Simulation summary

## In2S3 (Imm2)
PET-MAD-S 1.6+D3(BJ) (machine-learned potential) results
volume: 25.8 Å³ per atom
experiment: In2S3 (R-3c): volume 21.83 Å³/atom (diffraction)

## BaMg2Zn2Ge2 (R-3m), Sb substituting for Ge, 1 in 8
PET-MAD-S 1.6 (machine-learned potential) results
substitution energy: -0.09 eV

## BaIn$_{2}$Te$_{4}$ (barium indium telluride) (I422, no. 97), neutral Te vacancy, supercell of 28 atoms
DSH results
computed widest gap near the Fermi level: 1.759 eV
computed gap between filled and empty levels: 1.759 eV

## Mg$_{7}$YZn$_{5}$ intermetallic (Cm, no. 8)
rev-vdW-DF2 results
density of states within about 0.4 eV of the Fermi level: 0.312 states/eV per atom